Simulation summary

compound, space group, functional, volume [Å³/atom], experiment
Rb4PbO4, "P-1, no. 2", r²SCAN, 23.4, -
orthorhombic barium fluoride, "Pnma, no. 62", r²SCAN, 17.9, BaF2 (Fm-3m): volume 19.86 Å³/atom (diffraction)
SrPo (strontium polonide), "Fm-3m, no. 225", r2SCAN+rVV10, 39.5, volume 39.23 Å³/atom (diffraction)
ThRu3Si2, "P6/mmm, no. 191", r2SCAN+rVV10, 16.2, -
Pt5CdAs, "P4/mmm, no. 123", r²SCAN, 16.4, -
CoRhO3, "Pna21, no. 33", r²SCAN, 9.2, -
AcOCl (actinium oxychloride), "P4/nmm, no. 129", r²SCAN, 21.6, volume 21.31 Å³/atom (diffraction)
ZrPSe, "I4/mmm, no. 139", r2SCAN+rVV10, 18.3, -